- ZnSc3N2 (space group P63/mmc): DFT (r2SCAN) ΔHf -1.49 eV atom⁻¹
- ZnSnSe3 (space group P2221, orthorhombic): r²SCAN+rVV10 ΔHf -0.56 eV atom⁻¹
- Y2AsBr2 (space group P63/mmc, hexagonal): vdW-DF3-opt2 ΔHf -1.68 eV atom⁻¹
- PaSn4 (space group P4/mmm): DFT (PBEsol) ΔHf -0.26 eV atom⁻¹
- Sc18CO6N11 (space group Pmm2): DFT (r2SCAN) ΔHf -2.54 eV atom⁻¹
- CdIn (space group I41/a, tetragonal): DFT (r2SCAN) ΔHf 0.04 eV atom⁻¹
- ZnSb2 (space group P21/c, monoclinic): DFT (r2SCAN) ΔHf -0.10 eV atom⁻¹
- Ag3Zn2Ga (space group P-3m1, trigonal): DFT (r2SCAN) ΔHf 0.01 eV atom⁻¹
- CsKAs (space group P4/mbm, tetragonal): r²SCAN+rVV10 ΔHf -0.44 eV atom⁻¹
- Cs3Ga2Sb3 (space group P-62m): r²SCAN+rVV10 ΔHf -0.50 eV atom⁻¹
- Sb4B2O9 (space group P21, monoclinic): hybrid DFT (HSE06) ΔHf -1.66 eV atom⁻¹
- GeNbCl5F3 (space group P-1): r²SCAN+rVV10 ΔHf -1.94 eV atom⁻¹
- KFePtO4 (space group Pmc21, orthorhombic): r²SCAN+U ΔHf -1.32 eV atom⁻¹
- barium molybdate(VI) (space group P21/c, monoclinic): r²SCAN+U ΔHf -2.63 eV atom⁻¹ [experiment: BaMoO4 (scheelite, tetragonal, I41/a): formation enthalpy -1550 kJ/mol (powder, 298.15 K, solution calorimetry)]
- Be2VBO6 (space group C2): DFT (r2SCAN) ΔHf -2.54 eV atom⁻¹
- La5Ru4As2P2O6 (space group I4/mmm, tetragonal): DFT (r2SCAN) ΔHf -2.37 eV atom⁻¹
- NaIn4 (space group I4/mmm, tetragonal): DFT (r2SCAN) ΔHf -0.16 eV atom⁻¹
- LaCuZnSb2 (space group P3m1, trigonal): hybrid DFT (HSE06) ΔHf -0.66 eV atom⁻¹
- CdZnTe2 (space group R3m): hybrid DFT (HSE06) ΔHf -0.59 eV atom⁻¹
- CsAuZn (space group R-3m, rhombohedral): DFT (r2SCAN) ΔHf -0.24 eV atom⁻¹
- MnPtO4 (space group P2/m, monoclinic): r²SCAN+U ΔHf -1.26 eV atom⁻¹
- Bi2GeS4 (space group R-3m, rhombohedral): HSE06+D3 ΔHf -0.33 eV atom⁻¹
- MgCdTe4 (space group R-3): r²SCAN+rVV10 ΔHf -0.51 eV atom⁻¹
- rock-salt magnesium monosulfide: r²SCAN+rVV10 ΔHf -1.70 eV atom⁻¹ [experiment: formation enthalpy -346 kJ/mol (298.15 K)]